According to DFT (PBE), Bi2Ge3O9 (P63/m) has a bulk modulus of 37 GPa.
According to optB88-vdW, cubic BaTiO3 (Pm-3m) has a bulk modulus of 172 GPa. Experimentally, it has a bulk modulus of 200 GPa (cubic perovskite).
According to r²SCAN+D3, beta-K2SO4 has a bulk modulus of 38 GPa.
At the revPBE, Reuss's bound, as under hydrostatic pressure level, LiN3 (C2/m) shows a bulk modulus of 26 GPa. Measurements on LiN3 (C2/m) find a bulk modulus of 19.1 GPa (equation of state).
At the rVV10, Reuss's bound, as under hydrostatic pressure level, monoclinic ZrO2 (P21/c) shows a bulk modulus of 173 GPa. Experiment gives it a bulk modulus of 210 GPa (ZrO2 type, 7-coordinated).
According to LAK, rutile SnO2 (P42/mnm) has a bulk modulus of 201 GPa. Experiment gives it a bulk modulus of 211.73 GPa (rutile, 298 K, isothermal, Hill average from single-crystal constants, ultrasonic pulse).
At the revPBE level, B2 TiNi (Pm-3m) shows a bulk modulus of 152 GPa. Experimentally, it has a bulk modulus of 140 GPa (B2).
At the r²SCAN, Reuss's bound at 300 K level, thorianite (ThO2) shows a bulk modulus of 193 GPa. When it is measured, the bulk modulus is 193 GPa (single crystal, 298 K, from ultrasonic single-crystal constants).
At the r²SCAN+U, Reuss's bound, as under hydrostatic pressure level, Ca2CuO3 (Immm) shows a bulk modulus of 120 GPa.
According to optB86b-vdW, TiFe (Pm-3m) has a bulk modulus of 203 GPa.
According to BEEF-vdW, rhombohedral Bi2Te3 (R-3m) has a bulk modulus of 12 GPa. Experimentally, it has a bulk modulus of 28.1 GPa (powder, equation-of-state fit below 3.2 GPa).
According to PBE, under hydrostatic pressure, wolframite-type MgWO4 (P2/c) has a bulk modulus of 131 GPa. Measurements on it find a bulk modulus of 160 GPa (wolframite, powder, high-pressure x-ray diffraction).
According to revPBE, A15 Mo3Si (Pm-3n) has a bulk modulus of 243 GPa.
At the revTPSS level, α-BiB3O6 shows a bulk modulus of 46 GPa. Experimentally, it has a bulk modulus of 38 GPa (high-pressure powder XRD).
According to HSEsol, PbAlO(BO3) (Pnma) has a bulk modulus of 89 GPa.
At the RPA level, rock salt LaS (Fm-3m) (cell and ions relaxed in r2SCAN+rVV10) shows a bulk modulus of 94 GPa. In the lab, LaS (Fm-3m) shows a bulk modulus of 89 GPa.
According to optB86b-vdW, beta-AgI (P63mc) has a bulk modulus of 30 GPa. When it is measured, the bulk modulus is 24 GPa (B4, 295 K).
At the SCAN level, zinc blende InP shows a bulk modulus of 69 GPa. Experimentally, InP (F-43m) has a bulk modulus of 71 GPa (from measured elastic constants).
At the DFT-LDA level, rock salt CeS shows a bulk modulus of 105 GPa. When it is measured, the bulk modulus is 82 GPa.
At the PET-OMat, Reuss's bound at 300 K, on a structure that the potential relaxed and DFT didn't level, scheelite LiLuF4 shows a bulk modulus of 81 GPa. When it is measured, the bulk modulus is 85 GPa (scheelite, 298 K, Birch-Murnaghan fit, synchrotron powder XRD).
At the RPA level, NaI (Fm-3m) (cell and ions relaxed in r2SCAN+rVV10) shows a bulk modulus of 19 GPa. Experiment gives it a bulk modulus of 15.1 GPa (NaCl structure, 298 K, adiabatic).
According to rVV10, hexagonal close-packed Zr has a bulk modulus of 96 GPa. Measurements on Zr (P63/mmc) find a bulk modulus of 92 GPa (hcp (alpha), 300 K, XRD P-V-T data).
At the rVV10, Reuss's bound, as under hydrostatic pressure level, titanite-type CaSi2O5 shows a bulk modulus of 158 GPa. Measurements on it find a bulk modulus of 178.2 GPa (titanite structure, A2/a, isothermal, high-pressure phase, K' fixed at 4, high-pressure X-ray diffraction).
At the vdW-DF-cx level, rock salt LaTe shows a bulk modulus of 62 GPa. As measured, it has a bulk modulus of 55 GPa.